* AlB2-type ZrB2 (P6/mmm): GGA-PBE lattice parameter along the a axis 3.172 Å, unit-cell parameter c 3.543 Å, density 6.071 g/cc, nearest-neighbor distance averaged over all atoms 2.070 Å, mean bond length at the Zr site for 12-fold coordination 2.548 Å; vs expt.: a = 3.167, c = 3.531 Å (AlB2-type hexagonal (C32), ceramic, X-ray diffraction), density 6.1 g/cm³ (theoretical density)
* BiSb₃SeTe₅ (No. 8): PBE+D3(BJ) lattice parameter along the a axis 7.373 Å, b-axis lattice constant 4.258 Å, unit-cell parameter c 19.96 Å
* Heusler Co₂MnGa (No. 225), Zn(Ga), site fraction 1/8: GGA-PBE lattice parameter along the a axis 5.713 Å, ⟨d⟩ from the doped site to its 8 NNs 2.486 Å, change in cell volume per atom -0.166 %
* ScGe2SbTe5 (P3m1), Bi substituting for Te (next to 3 Ge and 3 Sc), 1 in 20: rev-vdW-DF2 lattice parameter along the a axis 4.204 Å, unit-cell parameter c 17.14 Å, ⟨d⟩ from the doped site to its 6 NNs 3.023 Å, change in cell volume per atom 0.001 %
* zinc blende indium antimonide, As(Sb), site fraction 1/16: GGA-PBEsol lattice parameter along the a axis 6.491 Å, ⟨d⟩ from the doped site to its 4 NNs 2.673 Å, change in cell volume per atom -1.307 %
* ordered Zr₀.₅Ti₀.₅N (No. 65), Sn(Ti) (site 2 of 2), 12.5% Sn-doped: r²SCAN lattice parameter along the a axis 8.908 Å, b-axis lattice constant 12.60 Å, unit-cell parameter c 3.157 Å, ⟨d⟩ from the doped site to its 6 NNs 2.198 Å, change in cell volume per atom 1.928 %
* ordered MgS₀.₅Se₀.₂₅Te₀.₂₅ (No. 65): GGA-PBEsol lattice parameter along the a axis 7.720 Å, b-axis lattice constant 10.88 Å, unit-cell parameter c 3.860 Å
* Sc₂InAl₃N₆ (No. 157), Ge(N) (next to 3 Al and 1 In), site fraction 1/18: GGA-PBEsol lattice parameter along the a axis 5.757 Å, unit-cell parameter c 5.452 Å, ⟨d⟩ from the doped site to its 4 NNs 2.410 Å, change in cell volume per atom 4.442 %
* NbW₃ (No. 65): GGA-PBEsol lattice parameter along the a axis 3.176 Å, b-axis lattice constant 4.491 Å, unit-cell parameter c 9.020 Å, density 16.64 g/cc, nearest-neighbor distance averaged over all atoms 2.727 Å, separation of the closest pair of atoms 2.719 Å
* β-H₂NiO₂: r²SCAN+rVV10 lattice parameter along the a axis 3.113 Å, unit-cell parameter c 4.429 Å, density 4.140 g/cc, nearest-neighbor distance averaged over all atoms 1.187 Å, average layer spacing d_avg 4.429 Å; vs expt.: a = 3.131, c = 4.608 Å (X-ray powder diffraction), density 3.946 g/cm³ (β)
* Sn3GeSi2N8 (Pm): LDA lattice parameter along the a axis 8.050 Å, b-axis lattice constant 3.153 Å, unit-cell parameter c 8.274 Å
* In₃AlNP₃ (No. 38): GGA-PBE lattice parameter along the a axis 3.959 Å, b-axis lattice constant 7.969 Å, unit-cell parameter c 11.25 Å